According to PBEsol, a (010)-oriented surface of β-silver telluride (6.6 Å thick layer) has an ionization energy of 4.85 eV.

At the HSE06 level, the (100) surface of ZrTiO4 in I-4m2 (5.9 Å film) shows an ionization energy of 7.69 eV.

According to PBE, a (110)-oriented surface of NaCl-type barium selenide (11.6 Å thick layer) has an ionization energy of 3.75 eV. In the lab, BaSe (cubic, Fm-3m) shows an ionisation energy of 4.7 eV (298 K, photoelectric threshold).

According to r2SCAN, a freestanding sheet of WSeTe in P6₃mc (thickness of 2 layers) (remark: doubtful) has an ionization energy of 5.51 eV.

According to PBEsol+D3, a (001)-oriented surface of rutile-type calcium bromide in P4₂/mnm (8.8 Å thick layer) has an ionization energy of 6.61 eV.

According to HSE06, a (112̄0)-oriented surface of ordered MgS₀.₆Se₀.₄ in R3m (6.2 Å thick layer) has an ionization energy of 6.70 eV.

According to r2SCAN, the (100) surface of In3Al2As2Sb3 in Imm2 (6.7 Å film) has an ionization energy of 4.92 eV.

At the WC level, a (100)-oriented surface of In₂GaNAs₂ in Imm2 (5.9 Å thick layer) shows an ionization energy of 4.83 eV.

At the LDA level, a freestanding sheet of 1T-hafnium diselenide (thickness of 4 layers) shows an ionization energy of 5.63 eV.

According to PBEsol, a (010)-oriented surface of ordered Sn₀.₁₂₅Si₀.₈₇₅ in Cmm2 (hydrogen-terminated film, 14.3 Å thick) has an ionization energy of 4.30 eV.

According to MS2, a freestanding sheet of platinum disulfide (PtS₂) in P3̄m1 (thickness of 4 layers) has an ionization energy of 5.43 eV.

According to PBEsol, a (100)-oriented surface of ordered Ge₀.₅Si₀.₅O₂ in Pmn2₁ (8.3 Å thick layer) has an ionization energy of 6.79 eV.

At the rVV10 level, a sheet of SnGeBi4S8 in C2/m (2 layers) shows an ionization energy of 6.09 eV.

According to PBEsol, the (010) surface of Pb2O3 in Cmcm (5.5 Å film) has an ionization energy of 5.50 eV.

According to revPBE+D3(BJ), a (010)-oriented surface of BeZn₂S₂Se in Imm2 (11.1 Å thick layer) has an ionization energy of 5.68 eV.

At the r²SCAN+rVV10 level, a freestanding sheet of vanadium(III) chloride (VCl₃) in R3̄ (1 monolayer) shows an ionization energy of 6.56 eV.

At the PBEsol level, a (112̄0)-oriented surface of InGa₂PAs₂ in P3m1 (4.0 Å thick layer) shows an ionization energy of 5.34 eV.

According to r2SCAN, the (111) surface of PbF2 in Fm-3m (6.8 Å film) has an ionization energy of 6.69 eV.

According to HSE06@PBE, a (100)-oriented surface of beta-gallium oxide (5.9 Å thick layer) has an ionization energy of 8.33 eV.

At the PBE level, a (001)-oriented surface of orthorhombic-I hafnium oxide in Pbca (5.0 Å thick layer) shows an ionization energy of 7.40 eV.

At the PBE level, a (100)-oriented surface of InGa₂As₃ in Imm2 (8.1 Å thick layer) shows an ionization energy of 4.90 eV.

According to HSE06@PBE, a freestanding sheet of Bi₂Te₂S in R3m (thickness of 2 layers) (remark: doubtful) has an ionization energy of 4.85 eV.

At the HSE06 level, the (11-20) surface of BiSb in R3m (11.0 Å film) (remark: doubtful: the step to a band edge, which was taken from another method's bands, may not hold here) shows an ionization energy of 4.39 eV.

According to HSE06@PBE, a (010)-oriented surface of In₂GaP₂As in Imm2 (6.1 Å thick layer) has an ionization energy of 5.24 eV.

At the r2SCAN level, a (110)-oriented surface of zinc blende aluminum antimonide (13.1 Å thick layer) shows an ionization energy of 5.08 eV. Experiment gives it an ionisation energy of 5.22 eV ((110) face).

According to PBEsol, a (112̄0)-oriented surface of ordered InAs₀.₅Sb₀.₅ in P3m1 (8.9 Å thick layer) has an ionization energy of 4.93 eV.

According to LDA, a freestanding sheet of orthorhombic germanium selenide (thickness of 3 layers) has an ionization energy of 4.45 eV. As measured, GeSe (orthorhombic (GeS-type, Pnma)) has an ionisation energy of 5.47 eV (photoemission).

According to PBE+D3(BJ), a freestanding sheet of paraguanajuatite (bismuth selenide) (1 monolayer) has an ionization energy of 5.94 eV.

At the PBE level, a (010)-oriented surface of GeSi₂N₄ in P2₁/m (6.0 Å thick layer) shows an ionization energy of 6.15 eV.

At the PBE level, the (001) surface of Ta3N5 in Cmcm (15.5 Å film) shows an ionization energy of 4.79 eV. In the lab, Ta3N5 (orthorhombic, Cmcm) shows an ionisation energy of 6.2 eV (nanostructure, UPS).

According to RPBE, a (112̄0)-oriented surface of ZrNbBSi in R3m (3.4 Å thick layer) has an ionization energy of 4.00 eV.

At the PBEsol level, a (110)-oriented surface of zinc blende ZnSe in F4̄3m (10.1 Å thick layer) shows an ionization energy of 5.67 eV. Experiment gives it an ionisation energy of 6.82 eV ((110) face, photothreshold).